Simulation summary

1T-VSe2, +1.5% shear strain between [1-100] and [11-20] by rVV10 → calculated E_g 0.00 eV
Mn1 O3 Sr2 (space group No. 71), -0.5% uniaxial strain along [010] by HSE06 → calculated E_g 0.00 eV
FeSi-type RuSi (space group No. 198) by HSE06 → calculated E_g 0.76 eV; vs observed: band gap 0.31 eV (activated resistivity)
Ag2 As1 K2 P1 Rb2 (space group No. 6) by DD-RSH-CAM → calculated E_g 2.14 eV